With r2SCAN+rVV10, we obtain for Rb2LiGaBr6 (space group Fm-3m) a volume of 29 Å³/atom. With r2SCAN+rVV10, we obtain for selenium monosulfide (space group P2/c) a volume of 28 Å³/atom. With r2SCAN+U, we obtain for Co4F11 (space group P1) a volume of 13 Å³/atom. With r²SCAN, we obtain for MoMn2B4 (space group Immm) a volume of 9 Å³/atom. With r2SCAN+U, we obtain for LiMnVF6 (space group P42nm) a volume of 12 Å³/atom. As measured, it has a volume of 11.72 Å³/atom (293 K, diffraction). Calculations on CuRhSe4 (space group P21/c) with r²SCAN yield a volume of 19 Å³/atom. With r2SCAN+rVV10, we obtain for GdCI (space group C2/m) a volume of 25 Å³/atom. Calculations on MnP-type vanadium monosulfide (without spin polarization) with r2SCAN+D4 yield a volume of 13 Å³/atom. When VS (Pnma) is measured, the volume is 14.11 Å³/atom (diffraction). With r²SCAN, we obtain for Fe3Al2Ge3 (space group P-1) a volume of 13 Å³/atom. With r2SCAN+rVV10, we obtain for Ti5Se3S7 (space group Cm) a volume of 20 Å³/atom. Calculations on Cs2GeI6 (space group Fm-3m) with r²SCAN yield a volume of 44 Å³/atom. With r2SCAN+rVV10, we obtain for TlCuHfTe3 (space group Cmcm) a volume of 28 Å³/atom. Calculations on Co3GeSi2 (space group P212121) with r²SCAN yield a volume of 11 Å³/atom. Calculations on Mn3Fe (space group P4/mmm) with r²SCAN yield a volume of 13 Å³/atom. With r²SCAN, we obtain for MnPtReO7 (space group C2/m) a volume of 12 Å³/atom. With r2SCAN+rVV10, we obtain for CuTcOCl3 (space group Pmmn) a volume of 18 Å³/atom. Calculations on Li2InPS4 (space group I-42m) with r²SCAN yield a volume of 21 Å³/atom. With r²SCAN, we obtain for NaCaPt2Cd (space group Imm2) a volume of 22 Å³/atom. Calculations on Sr5Co2Fe2O11 (space group C2/m) with r2SCAN+U yield a volume of 13 Å³/atom. With r2SCAN+U+rVV10, we obtain for Mn2GeO5 (space group Pmmn) a volume of 12 Å³/atom. With r2SCAN+D4, we obtain for Ge2O3Br2 (space group R-3) a volume of 23 Å³/atom. Calculations on LiBaScSe3 (space group C2/m) with vdW-DF3-opt2 yield a volume of 25 Å³/atom. With r2SCAN+rVV10, we obtain for Cs3Si5H (space group P63/mmc) a volume of 36 Å³/atom. With r²SCAN, we obtain for CsFeZnAs2 (space group P4/nmm) a volume of 25 Å³/atom. Calculations on La2Ru3Si3 (space group P4/nmm) with r²SCAN yield a volume of 19 Å³/atom. Calculations on lithium metagermanate (space group Cmc21) with PBE0 yield a volume of 11 Å³/atom. Experimentally, it has a volume of 10.66 Å³/atom (diffraction). With r2SCAN+U, we obtain for Na4Li6Cr5F24 (space group P-4) a volume of 11 Å³/atom. Calculations on Y2O2(CN2) (space group P-3m1) with r²SCAN yield a volume of 14 Å³/atom. Calculations on RbVI3 (space group P63/mmc) with r2SCAN+U yield a volume of 39 Å³/atom. When RbVI3 (P63cm) is measured, the volume is 37.76 Å³/atom (diffraction). Calculations on Tl2PbBr4 (space group I-42d) with r2SCAN+rVV10 yield a volume of 31 Å³/atom. With GGA-PBE, we obtain for Lu2Ni3Si5 (space group Ibam) a volume of 15 Å³/atom. With r²SCAN, we obtain for Rb2FeVO5 (space group P21) a volume of 19 Å³/atom.